Calculated properties

[DFT-LDA] In2ScGa2AlN6 [Cm]: calculated minimum direct band gap = 1.465 eV
[PBE0@PBE] KLiTaNbS6 [R3]: calculated minimum direct band gap = 2.109 eV
[PBE+D3(BJ)] Cs2Au2Br3Cl3 [Fmm2]: calculated minimum direct band gap = 0.382 eV
[DFT-LDA] wurtzite GaN [P63mc], +1.2% isotropic strain within the (0001) plane: calculated minimum direct band gap = 1.582 eV; vs experimental value: unstrained GaN (P63mc): band gap 3.34 eV